Within PBEsol, monoclinic Mg₂Pb₂PAs₃ (C2) is found to have a bulk modulus K of 47 GPa.

Within r2SCAN, hexagonal Sr₂NiAl₂Ga (P-6m2) (on the lattice of Sr2PdAl2Ga) is found to have a N(E) within ~0.2 eV of E_F of 0.699 states/eV per atom.

cubic Tl₂VF₆ (Fm-3m) (-0.8% uniaxial strain along [111]) was studied in SCAN+rVV10, where its degree of spin polarisation around E_F equals 100 % and its highest spin magnetic moment among all atomic sites equals 1.011 Bohr magnetons.

tetragonal LaFeCoP₂ (I-4m2) was studied in rMS-RPBEl, where its N(E) within ~0.2 eV of E_F equals 0.437 states/eV per atom.

Within r2SCAN, tetragonal Zr₂InSn (P4/mmm) is found to have an E_form of -0.4 eV atom⁻¹.

rhombohedral CaNiF₆ (R-3) was studied in PBEsol, where its lattice constant c equals 13.93 Å, its crystallographic density D_x equals 3.449 g/cm3 and its average nearest-neighbour interatomic distance equals 1.845 Å.

trigonal GaAl₂N₂P (P3m1) (-2.25% uniaxial strain along [11-20]) was studied in PBEsol, where its bulk resistivity at room temperature equals 43 μΩ-cm.

tetragonal MgNiGa (I4mm) was studied in rMGGAC, where its computed E_g equals 0.0 eV.

rhombohedral La₂Rh₃Au (R-3m) was studied in PBEsol, where its softest optical mode frequency at q = 0 (negative if unstable) equals 51.68 cm^-1, its phonon resistivity ρ_ph perpendicular to c at T = 300 K equals 42.99 μΩ-cm, its c-axis electron-phonon resistivity at 300 K equals 42.55 μΩ-cm, its total EPC strength λ equals 0.466 and its mean free path l_e of conduction electrons at 300 K equals 3.539 nm.

monoclinic InSbS₃ (C2/m) was studied in rVV10, where its electron effective mass m* equals 0.42 m₀.

rhombohedral AlBN₂ (R3m) (+3% biaxial strain in the (0001) plane) was studied in r2SCAN, where its mean atomic volume equals 9 Å^3/atom.

Within ωB97X, SrOBr (C2/m) is found to have a computed E_g of 10.1 eV.

Within MS2, trigonal Y₃PSe₂ (P-3m1) is found to have an E_form of -1.9 eV atom⁻¹.

Within PET-OMat-S (machine-learned potential), tetragonal Ti₈Mo₂CoNi (I4/mmm) (remark: without LO-TO splitting) is found to have an ω_max(Γ) of 256 cm^-1.

Within r2SCAN+D3(BJ), cinnabar-type mercury(II) selenide (P3₂21) (+3% biaxial strain in the (11-20) plane) is found to have a mean atomic volume of 28 Å^3/atom. Experiment gives unstrained HgSe (F-43m) a volume of 28.15 Å³/atom (diffraction).

Within MS-B86bl, tetragonal Sr₃CaHg₂Ge₂ (P-4m2) (remark: doubtful: the gap is so narrow that the bands may be crossed or inverted) is found to have a computed E_g of 0.0 eV.